Calculated properties

Task: estimate the DFT (PBE) result for ordered Sc$_{0.875}$In$_{0.125}$N [C2/m] ((010)-plane biaxial strain: +1%, cell clamped out of plane).
Answer: average distance from each atom to its closest neighbor 2.248 Å, shortest center-to-vertex distance in the In coordination polyhedron 2.337 Å and longest In–neighbour distance in the first coordination sphere 2.364 Å

Task: estimate the r2SCAN meta-GGA result for ordered PbZrSe$_{1.5}$Te$_{1.5}$ [Amm2] (remark: doubtful: the k-mesh, or the interpolation on it, may be too coarse).
Answer: density of states N(E) averaged over approximately E$_{F}$ ± 0.2 eV 0.177 states/eV per atom

Task: estimate the revPBE result for HfZr$_{2}$O$_{6}$ [Immm].
Answer: calculated E$_{g}$ 3.51 eV

Task: estimate the PBE+U result for Ba$_{5}$CoCr$_{4}$O$_{14}$ [P$\bar{3}$m1].
Answer: atomic volume 14.6 Å3/atom

Q: What does DFT (PBEsol) give for CaCdF$_{4}$ [P4/mmm] ((100) in-plane biaxial strain of +1.6%)?
A: The atomic volume is 13.4 Å3/atom.

Q: What does DFT (PBEsol) give for C15 MgCu$_{2}$ (P = 15 GPa)?
A: The density of states N(E) averaged over approximately E$_{F}$ ± 0.2 eV is 0.406 states/eV per atom.

Task: estimate the r2SCAN meta-GGA result for a sheet of GeSb$_{2}$STe$_{3}$ (uniaxial strain of +3% in the sheet plane, transverse to the shortest primitive vector, no Poisson relaxation) (remark: doubtful: the k-points may have missed a band edge, or a crossing of bands).
Answer: orientationally averaged effective hole mass (harmonic average) 0.326 m0

Q: What does PBE0@PBE give for alpha-NaAlO$_{2}$ (uniaxial strain ∥ [1$\bar{1}$00]: -0.5%)?
A: The calculated E$_{g}$ is 7.19 eV.

Q: What does WC give for NaPSeTe [R3m]?
A: The calculated E$_{g}$ is 0.66 eV.

Task: estimate the AM05 result for ordered Cd$_{0.25}$Zn$_{0.75}$Se [P$\bar{4}$3m].
Answer: calculated E$_{g}$ 1.27 eV
In the lab, Cd0.25Zn0.75Se (alloy, F-43m) shows a band gap of 2.46 eV (film, 15 K, photoluminescence).

Task: estimate the DFT (PBE) result for atokite (Pd$_{3}$Sn) (remark: without LO-TO splitting).
Answer: highest optical phonon frequency at Γ 190 cm⁻¹

Task: estimate the DFT (PBE) result for TiO$_{2}$ [P2$_{1}$/c] (fixed ZrO$_{2}$ cell).
Answer: average distance from each atom to its closest neighbor 1.831 Å and Ti-site bond length averaged over the 7 nearest neighbours 2.222 Å